First-principles data

Within PBEsol on HSE06 bands + spin-orbit coupling, AlScN2 (P3m1) (biaxially strained by +1% in the (11-20) plane) is found to have a μn (directional avg., T = 300 K) of 69.30 cm²/(V s), a 300 K electron mobility averaged within the strain plane of 57.55 cm²/(V s) and a cross-plane electron mobility (normal to the strained plane, 300 K) of 92.79 cm²/(V s). Within PBEsol on HSE06 bands + spin-orbit coupling, LiHfPdGa (F-43m) is found to have a μn (directional avg., T = 300 K) of 56.37 cm²/(V s) and a one-third of the trace of the hole mobility tensor at 300 K of 175.4 cm²/(V s). SnKP (P3m1) was studied in PBEsol on HSE06 bands + spin-orbit coupling, where its μn (directional avg., T = 300 K) equals 270.7 cm²/(V s), its μe in the basal plane at 300 K equals 313.1 cm²/(V s), its μe along c at 300 K equals 185.9 cm²/(V s), its one-third of the trace of the hole mobility tensor at 300 K equals 41.55 cm²/(V s), its basal-plane hole mobility at 300 K equals 11.10 cm²/(V s) and its μh (∥ c, 300 K) equals 102.5 cm²/(V s). Within PBEsol on HSE06 bands + spin-orbit coupling, Ge2Si (I4_1/amd) (biaxially strained by +2% in the (110) plane) (remark: doubtful) is found to have a μn (directional avg., T = 300 K) of 2027 cm²/(V s), a 300 K electron mobility averaged within the strain plane of 2797 cm²/(V s), a cross-plane electron mobility (normal to the strained plane, 300 K) of 488.2 cm²/(V s) and a μp normal to the strained plane at 300 K of 26340 cm²/(V s). In the lab, Ga2Te3 (sphalerite, F-43m) shows an electron mobility of 50 cm²/(V s) (298 K). In the lab, Ga2Te3 (α, F-43m) shows a hole mobility of 50 cm²/(V s) (300 K, p-type). Within PBEsol on HSE06 bands + spin-orbit coupling, gallium(III) telluride (Imm2) is found to have a μn (directional avg., T = 300 K) of 242.2 cm²/(V s) and a one-third of the trace of the hole mobility tensor at 300 K of 43.10 cm²/(V s). In experiments on AgInS2 (I-42d), the electron mobility is 150 cm²/(V s) (single crystal, 4e+15 carriers per cm³, n-type, annealed under minimum S or Se pressure). chalcopyrite AgInS2 (I-42d) (-1.5% biaxial strain in the (001) plane) was studied in PBEsol on HSE06 bands + spin-orbit coupling, where its μn (directional avg., T = 300 K) equals 505.7 cm²/(V s), its 300 K electron mobility averaged within the strain plane equals 505.9 cm²/(V s), its cross-plane electron mobility (normal to the strained plane, 300 K) equals 505.4 cm²/(V s), its one-third of the trace of the hole mobility tensor at 300 K equals 32.90 cm²/(V s), its ⟨μh⟩ in the strained plane (300 K) equals 29.02 cm²/(V s) and its μp normal to the strained plane at 300 K equals 40.65 cm²/(V s). AlSc3N4 (R-3m) (biaxially strained by +2% in the (0001) plane) was studied in PBEsol on HSE06 bands + spin-orbit coupling, where its μn (directional avg., T = 300 K) equals 595.6 cm²/(V s), its 300 K electron mobility averaged within the strain plane equals 609.6 cm²/(V s), its cross-plane electron mobility (normal to the strained plane, 300 K) equals 567.8 cm²/(V s), its one-third of the trace of the hole mobility tensor at 300 K equals 398.6 cm²/(V s), its ⟨μh⟩ in the strained plane (300 K) equals 294.0 cm²/(V s) and its μp normal to the strained plane at 300 K equals 607.9 cm²/(V s). CdMgS2 (P-4m2) (biaxially strained by -2.4% in the (001) plane) was studied in PBEsol on HSE06 bands + spin-orbit coupling, where its μn (directional avg., T = 300 K) equals 249.3 cm²/(V s), its 300 K electron mobility averaged within the strain plane equals 247.8 cm²/(V s), its cross-plane electron mobility (normal to the strained plane, 300 K) equals 252.3 cm²/(V s), its one-third of the trace of the hole mobility tensor at 300 K equals 22.23 cm²/(V s), its ⟨μh⟩ in the strained plane (300 K) equals 23.36 cm²/(V s) and its μp normal to the strained plane at 300 K equals 19.99 cm²/(V s). Experiment gives Al0.5Ga0.5N (alloy, P63mc) an electron mobility of 33.6 cm²/(V s) (film, doped, 1.4e+18 carriers per cm³, 295 K, Hall mobility, van der Pauw Hall effect) and an electron mobility of 74 cm²/(V s) (film, 4.4e+18 carriers per cm³, n-type, Si-In co-doped). Experiment gives Al0.5Ga0.5N (alloy, wurtzite, P63mc) a hole mobility of 2.7 cm²/(V s) (film, 2.2e+17 carriers per cm³, p-type, Mg-doped, on AlN/sapphire template). AlGaN2 (R-3m) (pressurized to 8 GPa) was studied in PBEsol on HSE06 bands + spin-orbit coupling, where its μn (directional avg., T = 300 K) equals 603.2 cm²/(V s), its μe in the basal plane at 300 K equals 575.1 cm²/(V s), its μe along c at 300 K equals 659.2 cm²/(V s), its one-third of the trace of the hole mobility tensor at 300 K equals 46.56 cm²/(V s), its basal-plane hole mobility at 300 K equals 46.38 cm²/(V s) and its μh (∥ c, 300 K) equals 46.91 cm²/(V s). Within PBEsol on HSE06 bands + spin-orbit coupling, AlInSc2N4 (R-3m) (+2% uniaxial deformation along [0001]) is found to have a μn (directional avg., T = 300 K) of 226.2 cm²/(V s), a longitudinal electron mobility (parallel to stress, 300 K) of 222.9 cm²/(V s), an electron mobility μe at 300 K averaged over directions normal to the stress axis of 227.8 cm²/(V s), a one-third of the trace of the hole mobility tensor at 300 K of 104.7 cm²/(V s), a 300 K mobility of holes in the loading direction of 181.3 cm²/(V s) and a 300 K mobility of holes averaged over directions perpendicular to the stress of 66.31 cm²/(V s). Within PBEsol on HSE06 bands + spin-orbit coupling, Al2CS (P-4m2) (pressurized to 6 GPa) is found to have a μn (directional avg., T = 300 K) of 997.5 cm²/(V s), a μe in the basal plane at 300 K of 996.9 cm²/(V s), a μe along c at 300 K of 998.9 cm²/(V s), a one-third of the trace of the hole mobility tensor at 300 K of 192.8 cm²/(V s), a basal-plane hole mobility at 300 K of 133.7 cm²/(V s) and a μh (∥ c, 300 K) of 310.9 cm²/(V s). When YPtSb (F-43m) is measured, the hole mobility is 164 cm²/(V s) (polycrystal, 92.4% dense, 1.8e+19 carriers per cm³, 300 K, Hall mobility, van der Pauw Hall effect). YPtSb (F-43m) (-0.75% uniaxial strain along [111]) was studied in PBEsol on HSE06 bands + spin-orbit coupling, where its μn (directional avg., T = 300 K) equals 820.3 cm²/(V s), its longitudinal electron mobility (parallel to stress, 300 K) equals 769.1 cm²/(V s), its electron mobility μe at 300 K averaged over directions normal to the stress axis equals 845.9 cm²/(V s), its one-third of the trace of the hole mobility tensor at 300 K equals 2284 cm²/(V s), its 300 K mobility of holes in the loading direction equals 3276 cm²/(V s) and its 300 K mobility of holes averaged over directions perpendicular to the stress equals 1789 cm²/(V s). Within PBEsol on HSE06 bands + spin-orbit coupling, TaIrSi (F-43m) (-4.5% uniaxial strain along [111]) is found to have a μn (directional avg., T = 300 K) of 651.0 cm²/(V s), a longitudinal electron mobility (parallel to stress, 300 K) of 634.5 cm²/(V s), an electron mobility μe at 300 K averaged over directions normal to the stress axis of 659.3 cm²/(V s), a one-third of the trace of the hole mobility tensor at 300 K of 126.6 cm²/(V s), a 300 K mobility of holes in the loading direction of 127.8 cm²/(V s) and a 300 K mobility of holes averaged over directions perpendicular to the stress of 126.0 cm²/(V s). InAlPAs (R3m) (at 2 GPa) was studied in PBEsol on HSE06 bands + spin-orbit coupling, where its μn (directional avg., T = 300 K) equals 400.8 cm²/(V s), its μe in the basal plane at 300 K equals 352.1 cm²/(V s), its μe along c at 300 K equals 498.3 cm²/(V s), its one-third of the trace of the hole mobility tensor at 300 K equals 203.9 cm²/(V s), its basal-plane hole mobility at 300 K equals 255.1 cm²/(V s) and its μh (∥ c, 300 K) equals 101.6 cm²/(V s). Within PBEsol on HSE06 bands + spin-orbit coupling, Hf2CN4 (P-3m1) (-1% uniaxial deformation along [0001]) is found to have a μn (directional avg., T = 300 K) of 21.50 cm²/(V s), a longitudinal electron mobility (parallel to stress, 300 K) of 7.234 cm²/(V s) and an electron mobility μe at 300 K averaged over directions normal to the stress axis of 28.63 cm²/(V s). As measured, unstrained InN (zincblende, F-43m) has an electron mobility of 220 cm²/(V s) (300 K). InN (F-43m) (+1.2% uniaxial strain along [111]) was studied in PBEsol on HSE06 bands + spin-orbit coupling, where its μn (directional avg., T = 300 K) equals 12130 cm²/(V s), its longitudinal electron mobility (parallel to stress, 300 K) equals 11590 cm²/(V s) and its electron mobility μe at 300 K averaged over directions normal to the stress axis equals 12400 cm²/(V s). Within PBEsol on HSE06 bands + spin-orbit coupling, CaH2S2 (P-3m1) is found to have a μn (directional avg., T = 300 K) of 32.47 cm²/(V s), a μe in the basal plane at 300 K of 34.69 cm²/(V s) and a μe along c at 300 K of 28.04 cm²/(V s). Hf2N2S (P-3m1) was studied in PBEsol on HSE06 bands + spin-orbit coupling, where its μn (directional avg., T = 300 K) equals 151.6 cm²/(V s), its μe in the basal plane at 300 K equals 176.5 cm²/(V s), its μe along c at 300 K equals 101.8 cm²/(V s), its one-third of the trace of the hole mobility tensor at 300 K equals 166.2 cm²/(V s), its basal-plane hole mobility at 300 K equals 143.6 cm²/(V s) and its μh (∥ c, 300 K) equals 211.5 cm²/(V s). AlSiCN (P3m1) was studied in PBEsol on HSE06 bands + spin-orbit coupling, where its μn (directional avg., T = 300 K) equals 406.1 cm²/(V s), its μe in the basal plane at 300 K equals 371.5 cm²/(V s), its μe along c at 300 K equals 475.2 cm²/(V s), its one-third of the trace of the hole mobility tensor at 300 K equals 80.77 cm²/(V s) and its basal-plane hole mobility at 300 K equals 109.9 cm²/(V s). Within PBEsol on HSE06 bands + spin-orbit coupling, ScBaLiAs2 (I-4m2) is found to have a μn (directional avg., T = 300 K) of 73.99 cm²/(V s), a μe in the basal plane at 300 K of 60.94 cm²/(V s), a μe along c at 300 K of 100.1 cm²/(V s), a one-third of the trace of the hole mobility tensor at 300 K of 33.30 cm²/(V s), a basal-plane hole mobility at 300 K of 26.47 cm²/(V s) and a μh (∥ c, 300 K) of 46.96 cm²/(V s). HgBeS2 (Pmn2_1) was studied in PBEsol on HSE06 bands + spin-orbit coupling, where its μn (directional avg., T = 300 K) equals 183.5 cm²/(V s). Experiment gives AlAs (F-43m) an electron mobility of 294 cm²/(V s) (295 K, Hall mobility), an electron mobility of 280 cm²/(V s) (300 K, Hall mobility, highest experimental value) and a hole mobility of 105 cm²/(V s) (300 K, Hall mobility, relatively pure samples). Experiment gives AlAs (zincblende, F-43m) an electron mobility of 280 cm²/(V s) (300 K) and a hole mobility of 200 cm²/(V s) (300 K, intrinsic). wurtzite aluminum arsenide was studied in PBEsol on HSE06 bands + spin-orbit coupling, where its μn (directional avg., T = 300 K) equals 228.0 cm²/(V s), its μe in the basal plane at 300 K equals 193.7 cm²/(V s), its μe along c at 300 K equals 296.6 cm²/(V s), its one-third of the trace of the hole mobility tensor at 300 K equals 244.2 cm²/(V s), its basal-plane hole mobility at 300 K equals 300.7 cm²/(V s) and its μh (∥ c, 300 K) equals 131.1 cm²/(V s). AlInAsSb (Pmm2) (biaxially strained by -1.2% in the (100) plane) was studied in PBEsol on HSE06 bands + spin-orbit coupling, where its μn (directional avg., T = 300 K) equals 2940 cm²/(V s), its 300 K electron mobility averaged within the strain plane equals 2998 cm²/(V s), its cross-plane electron mobility (normal to the strained plane, 300 K) equals 2822 cm²/(V s), its one-third of the trace of the hole mobility tensor at 300 K equals 787.6 cm²/(V s), its ⟨μh⟩ in the strained plane (300 K) equals 596.2 cm²/(V s) and its μp normal to the strained plane at 300 K equals 1170 cm²/(V s). Within PBEsol on HSE06 bands + spin-orbit coupling, MgCdZnS3 (P3m1) (-3.6% biaxial strain in the (0001) plane) is found to have a μn (directional avg., T = 300 K) of 317.6 cm²/(V s), a 300 K electron mobility averaged within the strain plane of 293.5 cm²/(V s), a cross-plane electron mobility (normal to the strained plane, 300 K) of 365.8 cm²/(V s), a one-third of the trace of the hole mobility tensor at 300 K of 16.33 cm²/(V s), a ⟨μh⟩ in the strained plane (300 K) of 24.05 cm²/(V s) and a μp normal to the strained plane at 300 K of 0.886 cm²/(V s). Within PBEsol on HSE06 bands + spin-orbit coupling, ZnAlAsS (R3m) is found to have a μn (directional avg., T = 300 K) of 565.3 cm²/(V s), a μe in the basal plane at 300 K of 528.9 cm²/(V s), a μe along c at 300 K of 638.0 cm²/(V s), a 300 K electron mobility averaged within the strain plane of 528.9 cm²/(V s), a cross-plane electron mobility (normal to the strained plane, 300 K) of 638.0 cm²/(V s) and a one-third of the trace of the hole mobility tensor at 300 K of 133.6 cm²/(V s). Experimentally, CdS (P63mc) at ambient pressure has an electron mobility of 0.034 m²/(V s), or 340 cm²/(V s) (300 K, intrinsic), an electron mobility of 265 cm²/(V s) (in the basal plane, 295 K, drift mobility, time of flight), a hole mobility of 0.005 m²/(V s) (300 K, pure) and a hole mobility of 15 cm²/(V s) (in the basal plane, 295 K, drift mobility, time of flight). Experimentally, CdS (wurtzite, P63mc) at ambient pressure has an electron mobility of 340 cm²/(V s). Within PBEsol on HSE06 bands + spin-orbit coupling, wurtzite cadmium sulfide (P6_3mc) (pressurized to 6 GPa) is found to have a μn (directional avg., T = 300 K) of 412.6 cm²/(V s), a μe in the basal plane at 300 K of 438.5 cm²/(V s), a μe along c at 300 K of 360.9 cm²/(V s), a one-third of the trace of the hole mobility tensor at 300 K of 32.19 cm²/(V s), a basal-plane hole mobility at 300 K of 36.55 cm²/(V s) and a μh (∥ c, 300 K) of 23.46 cm²/(V s). Within PBEsol on HSE06 bands + spin-orbit coupling, MgCaTe2 (R-3m) is found to have a μn (directional avg., T = 300 K) of 110.3 cm²/(V s), a μe in the basal plane at 300 K of 104.0 cm²/(V s), a μe along c at 300 K of 122.9 cm²/(V s), a 300 K electron mobility averaged within the strain plane of 104.0 cm²/(V s), a cross-plane electron mobility (normal to the strained plane, 300 K) of 122.9 cm²/(V s) and a one-third of the trace of the hole mobility tensor at 300 K of 52.30 cm²/(V s). NaCl-type magnesium selenide (+2.4% uniaxial deformation along [001]) was studied in PBEsol on HSE06 bands + spin-orbit coupling, where its μn (directional avg., T = 300 K) equals 126.8 cm²/(V s), its longitudinal electron mobility (parallel to stress, 300 K) equals 130.9 cm²/(V s), its electron mobility μe at 300 K averaged over directions normal to the stress axis equals 124.8 cm²/(V s), its one-third of the trace of the hole mobility tensor at 300 K equals 30.55 cm²/(V s), its 300 K mobility of holes in the loading direction equals 41.15 cm²/(V s) and its 300 K mobility of holes averaged over directions perpendicular to the stress equals 25.26 cm²/(V s). InScYN3 (P3m1) (biaxially strained by -2% in the (0001) plane) was studied in PBEsol on HSE06 bands + spin-orbit coupling, where its μn (directional avg., T = 300 K) equals 219.1 cm²/(V s), its 300 K electron mobility averaged within the strain plane equals 230.8 cm²/(V s), its cross-plane electron mobility (normal to the strained plane, 300 K) equals 195.7 cm²/(V s), its one-third of the trace of the hole mobility tensor at 300 K equals 186.1 cm²/(V s), its ⟨μh⟩ in the strained plane (300 K) equals 236.1 cm²/(V s) and its μp normal to the strained plane at 300 K equals 86.28 cm²/(V s). Within PBEsol on HSE06 bands + spin-orbit coupling, tin carbide (P6_3mc) is found to have a μn (directional avg., T = 300 K) of 7069 cm²/(V s), a μe in the basal plane at 300 K of 6991 cm²/(V s), a μe along c at 300 K of 7224 cm²/(V s), a one-third of the trace of the hole mobility tensor at 300 K of 216.9 cm²/(V s), a basal-plane hole mobility at 300 K of 228.4 cm²/(V s) and a μh (∥ c, 300 K) of 193.9 cm²/(V s). When unstrained Ga2O3 (β) is measured, the electron mobility is 184 cm²/(V s) (298 K, Hall mobility, highest reported). Ga2O3 (R3m) (-1% biaxial strain in the (0001) plane) was studied in PBEsol on HSE06 bands + spin-orbit coupling, where its μn (directional avg., T = 300 K) equals 183.5 cm²/(V s), its 300 K electron mobility averaged within the strain plane equals 194.2 cm²/(V s) and its cross-plane electron mobility (normal to the strained plane, 300 K) equals 162.2 cm²/(V s). Within PBEsol on HSE06 bands + spin-orbit coupling, MoZnN2 (P6_3/mmc) is found to have a μn (directional avg., T = 300 K) of 92.89 cm²/(V s), a μe in the basal plane at 300 K of 83.51 cm²/(V s), a μe along c at 300 K of 111.6 cm²/(V s), a 300 K electron mobility averaged within the strain plane of 83.51 cm²/(V s), a cross-plane electron mobility (normal to the strained plane, 300 K) of 111.6 cm²/(V s) and a one-third of the trace of the hole mobility tensor at 300 K of 68.52 cm²/(V s).